Simulation summary

r2SCAN+rVV10 predicts that BaAlGe (No. 187) has a theoretical band gap of 0.00 eV. Experiment gives it a band gap of 0 eV (a metal, no gap).
HSE06@PBE predicts that the β-silicon nitride (0001) surface (5.8-Å-thick slab) has a theoretical band gap of 3.72 eV. Experimentally, bulk Si3N4 (amorphous) has a band gap of 5.0 eV (stoichiometric).
GLLB-SC gives 2H-tungsten disulfide a theoretical band gap of 1.53 eV. Experimentally, WS2 (P63/mmc) has a band gap of 1.4 eV (indirect, bulk).
LDA predicts that a (110) film of ZrSiO4 (about 9 Å thick) has a theoretical band gap of 4.22 eV.
r2SCAN gives SnSiO4 (No. 65) a theoretical band gap of 2.50 eV.
LDA predicts that the ZnAuGe2 (010) surface (No. 31) (13.0-Å-thick slab) has a theoretical band gap of 0.00 eV.
HSE06@PBE predicts that a nanosheet of InGaS2 (No. 160) (thickness of 3 layers) has a theoretical band gap of 1.93 eV.
PBE predicts that Zr6VTe2 (No. 189) has a theoretical band gap of 0.00 eV.
HSE06 gives InGaO3 (No. 161) a theoretical band gap of 3.10 eV. In experiments on InGaO3 (β-Ga2O3 type, C2/m), the band gap is 3.3 eV (approximate).
HSE06@PBE predicts that a nanosheet of alpha-germanium monosulfide (thickness of 2 layers) has a theoretical band gap of 2.05 eV. As measured, GeS (Pnma) has a band gap of 1.6 eV (nanostructure, 60 layers, absorption edge).
WC gives molybdenum trioxide-II a theoretical band gap of 1.75 eV. In experiments on MoO3 (Pnma), the band gap is 2.9 eV (direct).
HSE06 gives h-scandium nitride a theoretical band gap of 1.48 eV. In the lab, ScN (Fm-3m) shows a band gap of 0.9 eV.
PBE0@PBE predicts that a nanosheet of CdPbO2 (No. 99) (1L) has a theoretical band gap of 3.49 eV.
r2SCAN+rVV10 predicts that a nanosheet of Ge2SiP3 (No. 8) (1L) has a theoretical band gap of 2.02 eV.
HSEsol predicts that a nanosheet of TiSnS2TeSe has a theoretical band gap of 0.00 eV.
PBEsol predicts that thenardite (sodium sulfate) (No. 70) has a theoretical band gap of 5.09 eV.
HSE06@PBE gives a nanosheet of boron nitride (No. 42) (thickness of 3 layers) a theoretical band gap of 5.12 eV. When BN (hexagonal, trilayer, P63/mmc) is measured, the band gap is 6.2 eV (few layers, doped, 3 layers, 4.7 K, scanning tunnelling spectroscopy).
PBE+D3(BJ) predicts that PbSn2O3 (No. 11) (remark: doubtful: the gap is so narrow that the bands may be crossed or inverted) has a theoretical band gap of 0.05 eV.
PBE predicts that RbHInBP2O9 (No. 2) has a theoretical band gap of 4.03 eV.
PBEsol gives the Al3In (100) surface (No. 139) (10.5-Å-thick slab) a theoretical band gap of 0.00 eV.
PBE0@PBE gives the lanthanum yttrium oxide (010) surface (No. 11) (3.8-Å-thick slab) a theoretical band gap of 5.31 eV.
PBEsol0 predicts that Sn3GeO8 (No. 121) has a theoretical band gap of 2.90 eV.
r2SCAN+D3(BJ) predicts that the CdZn3O4 (11-20) surface (No. 156) (5.0-Å-thick slab) has a theoretical band gap of 1.64 eV. Experiment gives CdZn3O4 (alloy, P63mc) a band gap of 2.46 eV (film, near-band-edge luminescence).
HSE03 predicts that Ge9Si (Cm) has a theoretical band gap of 0.80 eV.
HSE06@PBE gives the (010) surface of InGa2N3 (Imm2) (10.0 Å film) a theoretical band gap of 1.77 eV.
WC predicts that Cu3TaTe2Se2 (No. 35) has a theoretical band gap of 1.11 eV.
PBE gives the MgInAlO4 (11-20) surface (No. 160) (4.9-Å-thick slab) a theoretical band gap of 1.78 eV.
HSE06@PBE gives the hafnium oxide (100) surface (No. 137) (9.0-Å-thick slab) a theoretical band gap of 4.76 eV. In experiments on bulk HfO2 (monoclinic, P21/c), the band gap is 5.7 eV.
PBE gives the Ga3Al2Sb5 (11-20) surface (No. 160) (4.3-Å-thick slab) a theoretical band gap of 1.16 eV. Experimentally, Al0.4Ga0.6Sb (alloy, F-43m) has a band gap of 1.16 eV (300 K, cast ingot, p-type 8.6e17 to 2.8e18 cm-3, optical).
r2SCAN gives the CoNiAl2 (001) surface (No. 4) (4.6-Å-thick slab) a theoretical band gap of 0.00 eV.
PBEsol gives CrMo5Si2 (No. 115) a theoretical band gap of 0.00 eV.
HSE06 predicts that the (110) surface of chalcopyrite CuGaSe2 (I-42d) (4.0 Å film) has a theoretical band gap of 2.79 eV. In the lab, bulk CuGaSe2 (chalcopyrite, I-42d) shows a band gap of 1.67 eV.